Cd4SiSe6 (Cc): theory against experiment

Volume: calculated: r2SCANh 26.56 Å³/atom; HSE06 26.97 Å³/atom; r2SCAN+rVV10 26.02 Å³/atom | measured: 25.83 Å³/atom (diffraction)
Band gap: calculated: G0W0 with spin-orbit coupling 2.05 eV; r2SCANh 1.89 eV; QSGW 2.53 eV; r2SCAN+rVV10 1.31 eV; HSE06 1.79 eV; DD-r2SCANH with spin-orbit coupling 2.12 eV | measured: 1.74 eV (single crystal, direct, photocurrent quantum yield spectra); 1.95 eV (monoclinic)
Density: calculated: HSE06 5.33 g/cm³; r2SCANh 5.41 g/cm³; r2SCAN+rVV10 5.52 g/cm³ | measured: 5.56 g/cm³ (α, monoclinic, experimental density)